Simulation summary

r2SCAN run on LaSc₂NC₂ (space group P-3m1), fixed LaSc₂NO₂ cell (remark: without LO-TO splitting) finished: ω_max(Γ) = 576 cm⁻¹
PBEsol run on NaCl-type SrO, +1.6% biaxial strain in (001), no Poisson relaxation (remark: without LO-TO splitting) finished: ω_max(Γ) = 213 cm⁻¹; vs experiment: unstrained SrO (Fm-3m): highest zone-centre phonon 224.2 cm⁻¹ (TO mode)
BLYP run on VPt (space group Pm-3m) (remark: without LO-TO splitting) finished: ω_max(Γ) = 113 cm⁻¹
optPBE-vdW run on C₂HgN₂S₂ (space group C2/m) (remark: without LO-TO splitting) finished: ω_max(Γ) = 2102 cm⁻¹; vs experiment: highest zone-centre phonon 2112 cm⁻¹ (Raman spectroscopy)
r2SCAN run on Sr2SnO4 (space group Cmce), at 2.5 GPa (remark: without LO-TO splitting) finished: ω_max(Γ) = 792 cm⁻¹
PET-OMat-S+D3(BJ) (machine-learned potential) run on GaSCl (space group P21/m) (remark: without LO-TO splitting) finished: ω_max(Γ) = 426 cm⁻¹
MACE-MPA-0 (machine-learned potential) run on Ni₂AuIn₃ (space group Cmmm) (remark: without LO-TO splitting) finished: ω_max(Γ) = 197 cm⁻¹
PBEsol run on K₄Na₂PBi (space group P-6m2) (remark: without LO-TO splitting) finished: ω_max(Γ) = 172 cm⁻¹
GFN1-xTB (tight binding) run on ZrSe₃ (space group P2₁/m), ε_[010] = +1%, uniaxial (remark: without LO-TO splitting) finished: ω_max(Γ) = 244 cm⁻¹; vs experiment: unstrained ZrSe3 (monoclinic quasi-1D ZrSe3, P21/m): highest zone-centre phonon 302 cm⁻¹ (300 K, Raman scattering)
PET-OMAD-S (machine-learned potential) run on CaIn₂O₄ (space group Cmcm) (remark: without LO-TO splitting) finished: ω_max(Γ) = 606 cm⁻¹
r2SCAN run on ZnScGaSe3Te (space group P1) (remark: without LO-TO splitting) finished: ω_max(Γ) = 278 cm⁻¹
PET-MAD-S 1.6 (machine-learned potential) run on Fr₂PbCl₄ (space group I4/mmm) (remark: without LO-TO splitting) finished: ω_max(Γ) = 190 cm⁻¹